{"formula": "Ca2Cu2PAs", "sg": "P-6m2", "xc": "PET-MAD-S 1.6 (machine-learned potential)", "bulk modulus B_0 [GPa]": 69}
{"formula": "AlFeMnNb", "sg": "F-43m", "case": "molybdenum substituting for niobium (Mo_{Nb}), 1/8 substitution", "xc": "DFT-r2SCAN", "remark": "doubtful", "mean density of states in a window of roughly ±0.4 eV centred on E_F [states/eV per atom]": 0.545, "spin polarization near the Fermi level [%]": -27.77, "M_tot per cell [Bohr magnetons]": 40.39, "maximum spin magnetic moment on a single atom [Bohr magnetons]": 3.495}
{"formula": "CGe10SiSn4", "sg": "P1", "xc": "GFN1-xTB (tight binding)", "longitudinal wave speed c_L in a polycrystal [km s⁻¹]": 3.891, "polycrystalline shear wave velocity [km s⁻¹]": 2.162, "Debye temperature (elastic) [K]": 249.6}
{"formula": "Mg2C3", "sg": "C2/m", "case": "Ag substituting for Mg, 1 in 24", "xc": "SCAN+rVV10", "M_tot per cell [Bohr magnetons]": 1, "maximum spin magnetic moment on a single atom [Bohr magnetons]": 0.106}
{"formula": "Ba4Ni", "sg": "Fdd2", "case": "neutral barium vacancy defect (Vac_{Ba}) (14-fold site), 30-atom supercell, Ni-rich conditions", "xc": "DFT-PBEsol", "energy of formation [eV]": 1.83}
{"formula": "Ti3WRu4", "sg": "R-3m", "case": "(11-20) surface, 6.5 Å film", "xc": "HSE12s", "remark": "doubtful: it includes the strain energy of another functional's geometry", "surface formation energy [J m-2]": 2.73}
{"formula": "Bi4STe2Se3", "sg": "Cm", "xc": "r²SCAN+D3(BJ)", "atomic volume [Å³ per atom]": 30.4}
{"formula": "LaMgZn", "sg": "P-62m", "xc": "DFT-HSE06", "remark": "doubtful: it includes the strain energy of another functional's geometry", "ΔH_f [eV per atom]": -0.29}
{"formula": "Na2GaI3", "sg": "Immm", "case": "S substituting for I (site 2 of 2), 1 in 27", "xc": "DFT-r2SCAN", "M_tot per cell [Bohr magnetons]": 1, "maximum spin magnetic moment on a single atom [Bohr magnetons]": 0.115}
{"formula": "scandium digermanide (ScGe2)", "sg": "Cmcm", "case": "(001)-oriented surface, film thickness 9.4 Å", "xc": "DFT-HSE06", "computed E_g [eV]": 0.00, "measured": "bulk ScGe2 (Cmcm): band gap = 0 eV (a metal, no gap)"}
{"formula": "orthorhombic CuGeO3", "sg": "Pmma", "case": "Pt substituting for Cu, 1 in 6", "xc": "r²SCAN+rVV10", "remark": "not the ground state", "M_tot per cell [Bohr magnetons]": 5, "maximum spin magnetic moment on a single atom [Bohr magnetons]": 0.719}
{"formula": "NbPt3Rh", "sg": "Cmcm", "xc": "r²SCAN+SOC", "mean density of states in a window of roughly ±0.2 eV centred on E_F [states/eV per atom]": 0.763}
{"formula": "CHf4N (100) surface", "sg": "I4_1md", "case": "film thickness 11.3 Å", "xc": "DFT-PBEsol", "mean density of states in a window of roughly ±0.2 eV centred on E_F [states/eV per atom]": 0.673}
{"formula": "CaCu7O12", "sg": "Im-3", "case": "neutral carbon interstitial (C_{i}), 40 atoms per supercell", "xc": "DFT (LDA)", "mean density of states in a window of roughly ±0.4 eV centred on E_F [states/eV per atom]": 0.424}
{"formula": "K2Cu2GeS4", "sg": "P2/c", "case": "Al substituting for Ge, 1 in 4", "xc": "DFT-PBEsol", "M_tot per cell [Bohr magnetons]": 0.999, "maximum spin magnetic moment on a single atom [Bohr magnetons]": 0.080}
{"formula": "GeNiPt5Si2 (100) surface", "sg": "I-4m2", "case": "film thickness 3.9 Å", "xc": "HISS", "mean density of states in a window of roughly ±0.2 eV centred on E_F [states/eV per atom]": 0.269}
{"formula": "Al2C2CrHf3", "sg": "P3m1", "case": "neutral aluminum vacancy defect (Vac_{Al}) (12-fold site), 32 atoms per supercell", "xc": "PBEsol+DMFT", "largest long-lived d-shell local moment in the paramagnetic state [Bohr magnetons]": 1.100, "max. d-shell μ_inst [Bohr magnetons]": 2.284}
{"formula": "Ag2Pd3Y3", "sg": "P6_3/mcm", "xc": "DFT-PBEsol", "remark": "without LO-TO splitting", "maximum zone-center phonon frequency (no LO-TO splitting) [cm-1]": 182}
{"formula": "SrAgSi", "sg": "P63/mmc", "case": "Ca substituting for Sr, 1 in 8", "xc": "DFT-HSE06", "mean density of states in a window of roughly ±0.4 eV centred on E_F [states/eV per atom]": 0.555}
{"formula": "elemental selenium (Se)", "sg": "C2/c", "xc": "rev-vdW-DF2", "modulus of rigidity (Hill average) [GPa]": 5.94, "polycrystalline Young's modulus (Hill) [GPa]": 15.12, "ν (Hill average)": 0.272, "measured": "Se (amorphous): shear modulus = 3.69 GPa (derived from measured elastic constants), Young's modulus = 10 GPa, Poisson's ratio = 0.322 (293 K)"}
{"formula": "InLaY2 (100) surface", "sg": "I-4m2", "case": "film thickness 9.5 Å", "xc": "DFT-r2SCAN", "electron work function [eV]": 3.06}
{"formula": "LaYO2Te", "sg": "I4mm", "case": "As substituting for Te, 1 in 5", "xc": "PBEsol+SOC", "remark": "doubtful: differences from other cells or methods may come from unequal k-meshes, smearings or other settings", "maximum spin magnetic moment on a single atom [Bohr magnetons]": 0.190}
{"formula": "Ag6Cu5Al", "sg": "Amm2", "case": "neutral Ag vacancy (next to 8 Ag, 2 Al and 2 Cu), 36-atom cell, from the pure elements", "xc": "r²SCAN+D4", "energy of formation [eV]": 0.57}
{"formula": "Pt2Si2Zn (110) surface", "sg": "C2/m", "case": "film thickness 16.5 Å", "xc": "DFT (LDA)", "electron work function [eV]": 5.05}
{"formula": "AlCoCuRu", "sg": "F-43m", "xc": "DFT-r2SCAN", "total magnetic moment per atom [μ_B/atom]": 0.52}
{"formula": "FeGa4Rh5 (110) surface", "sg": "P4/mmm", "case": "film thickness 4.2 Å", "xc": "HSEsol", "total magnetic moment per atom [μ_B/atom]": 0.51}
{"formula": "Hf2TaNbGe2", "sg": "Immm", "case": "(001) surface, 7.3 Å film", "xc": "N12", "computed E_g [eV]": 0.00}
{"formula": "Ag3Ga2 (10-11) surface", "sg": "R-3", "case": "film thickness 12.0 Å", "xc": "DFT-HSE06", "computed E_g [eV]": 0.00}
{"formula": "niobium(II) sulfide (NbS)", "sg": "P-6m2", "xc": "DFT-PBEsol", "mean density of states in a window of roughly ±0.4 eV centred on E_F [states/eV per atom]": 0.582}
{"formula": "Y2GaSi2", "sg": "P4/mbm", "case": "neutral Y vacancy, 30-atom cell", "xc": "DFT (LDA)", "mean density of states in a window of roughly ±0.4 eV centred on E_F [states/eV per atom]": 0.403}
{"formula": "ordered In0.5Ga0.5S0.5Se0.5", "sg": "Pmn2_1", "case": "neutral sulfur vacancy defect (Vac_{S}), 32-atom host supercell, chemical potentials taken from the elemental phases", "xc": "DFT (LDA)", "remark": "doubtful: it includes the strain energy of another functional's geometry", "energy of formation [eV]": 2.63}
{"formula": "Ag2LaSi2", "sg": "I4/mmm", "xc": "DFT (LDA)", "atomic volume [Å³ per atom]": 18.6, "measured": "volume = 19.63 Å³/atom (diffraction)"}